{"formula": "PbCeF6", "sg": "#13", "xc": "DFT-HSE06", "calculated direct gap Eg^dir [eV]": 3.25, "calculated band gap with SOC [eV]": 3.09, "calculated min. direct gap (incl. SOC) [eV]": 3.09}
{"formula": "VBO4", "sg": "#82", "xc": "DFT-HSE06", "calculated direct gap Eg^dir [eV]": 4.50, "calculated band gap with SOC [eV]": 4.49}
{"formula": "KLiS", "sg": "#194", "xc": "DFT-HSE06", "calculated direct gap Eg^dir [eV]": 3.83, "calculated band gap with SOC [eV]": 3.81}
{"formula": "TiSnO3", "sg": "#87", "experimental value": "TiSnO3 (R-3): band gap = 1.82 eV (powder, diffuse reflectance)", "xc": "DFT-HSE06", "calculated direct gap Eg^dir [eV]": 2.16, "calculated band gap with SOC [eV]": 2.15, "calculated min. direct gap (incl. SOC) [eV]": 2.15}
{"formula": "PrUO4", "sg": "R-3m", "xc": "DFT-HSE06", "remark": "4f levels left out", "calculated direct gap Eg^dir [eV]": 2.93}
{"formula": "Li2ZrF6", "sg": "#15", "xc": "DFT-HSE06", "calculated direct gap Eg^dir [eV]": 7.96, "calculated band gap with SOC [eV]": 7.96}
{"formula": "YAc(CN2)3", "sg": "R3", "xc": "DFT-HSE06", "calculated direct gap Eg^dir [eV]": 5.13, "calculated band gap with SOC [eV]": 4.93, "calculated min. direct gap (incl. SOC) [eV]": 5.08}
{"formula": "Yb2CoRhO6", "sg": "C2/m", "xc": "DFT-HSE06", "calculated direct gap Eg^dir [eV]": 2.48}
{"formula": "Cu2HgCl4", "sg": "#111", "xc": "DFT-HSE06", "calculated direct gap Eg^dir [eV]": 1.48, "calculated band gap with SOC [eV]": 1.45, "calculated min. direct gap (incl. SOC) [eV]": 1.45}
{"formula": "CsLiPuSe3", "sg": "#63", "xc": "DFT-HSE06", "calculated direct gap Eg^dir [eV]": 1.36}
{"formula": "Fr2SnCl4", "sg": "#139", "xc": "DFT-HSE06", "calculated direct gap Eg^dir [eV]": 2.03, "calculated band gap with SOC [eV]": 1.85, "calculated min. direct gap (incl. SOC) [eV]": 1.85}
{"formula": "C6H8Cl4N4Pd", "sg": "#14", "xc": "r2SCAN+rVV10", "calculated direct gap Eg^dir [eV]": 1.76}
{"formula": "FrRb2PdF5", "sg": "#127", "xc": "DFT-HSE06", "calculated direct gap Eg^dir [eV]": 4.69, "calculated band gap with SOC [eV]": 4.56, "calculated min. direct gap (incl. SOC) [eV]": 4.57}
{"formula": "Rb4CrSe4", "sg": "#137", "xc": "r2SCAN+rVV10", "calculated direct gap Eg^dir [eV]": 1.10}
{"formula": "C14H12CdN8S2", "sg": "#2", "xc": "DFT-HSE06", "calculated direct gap Eg^dir [eV]": 3.22, "calculated band gap with SOC [eV]": 3.01}
{"formula": "FrMoCl6", "sg": "#15", "xc": "r2SCAN+U+rVV10", "calculated direct gap Eg^dir [eV]": 0.83, "calculated band gap with SOC [eV]": 0.77}
{"formula": "SrAgBiTe3", "sg": "#11", "xc": "DFT-HSE06", "calculated direct gap Eg^dir [eV]": 1.42, "calculated band gap with SOC [eV]": 0.51, "calculated min. direct gap (incl. SOC) [eV]": 0.59}
{"formula": "RbNaSrBr4", "sg": "#11", "xc": "DFT-HSE06", "calculated direct gap Eg^dir [eV]": 5.11, "calculated band gap with SOC [eV]": 5.03}
{"formula": "Pr3ReO8", "sg": "#14", "xc": "DFT-HSE06", "remark": "4f levels left out", "calculated direct gap Eg^dir [eV]": 3.13, "calculated band gap with SOC [eV]": 3.01, "calculated min. direct gap (incl. SOC) [eV]": 3.01}
{"formula": "CePu2PN5", "sg": "#140", "xc": "DFT-HSE06", "calculated direct gap Eg^dir [eV]": 0.78}
{"formula": "C2H3CuN4", "sg": "#14", "xc": "r2SCAN+rVV10", "calculated direct gap Eg^dir [eV]": 2.42}
{"formula": "NaGaSiS4", "sg": "#63", "xc": "DFT-r2SCAN", "calculated direct gap Eg^dir [eV]": 2.33}
{"formula": "RbYPuCl6", "sg": "P-31c", "xc": "DFT-HSE06", "calculated direct gap Eg^dir [eV]": 1.78}
{"formula": "GaAlO3", "sg": "#33", "experimental value": "GaAlO3 (alloy, R-3c): band gap = 6.45 eV (film, XPS energy-loss onset)", "xc": "DFT-HSE06", "calculated direct gap Eg^dir [eV]": 5.29, "calculated band gap with SOC [eV]": 5.29}
{"formula": "Rb3PaS4", "sg": "#65", "xc": "DFT-HSE06", "calculated direct gap Eg^dir [eV]": 2.88, "calculated band gap with SOC [eV]": 2.52, "calculated min. direct gap (incl. SOC) [eV]": 2.66}
{"formula": "Yb(HF)(BF4)2F", "sg": "#11", "xc": "DFT-HSE06", "calculated direct gap Eg^dir [eV]": 5.84}
{"formula": "BiInTeS2", "sg": "#11", "xc": "DFT-HSE06", "calculated direct gap Eg^dir [eV]": 1.88, "calculated band gap with SOC [eV]": 1.46, "calculated min. direct gap (incl. SOC) [eV]": 1.55}
{"formula": "FeAl2Se4", "sg": "#82", "xc": "DFT-HSE06", "calculated direct gap Eg^dir [eV]": 3.02}
{"formula": "Tl3Al13S21", "sg": "#8", "xc": "DFT-HSE06", "calculated direct gap Eg^dir [eV]": 4.11, "calculated band gap with SOC [eV]": 3.86, "calculated min. direct gap (incl. SOC) [eV]": 3.88}
{"formula": "La2ScInO6", "sg": "#14", "xc": "DFT-r2SCAN", "calculated direct gap Eg^dir [eV]": 4.81}
{"formula": "KPu(SO4)2", "sg": "#2", "xc": "DFT-HSE06", "calculated direct gap Eg^dir [eV]": 3.58}
{"formula": "KNiPuF6", "sg": "#149", "xc": "DFT-HSE06", "calculated direct gap Eg^dir [eV]": 3.83}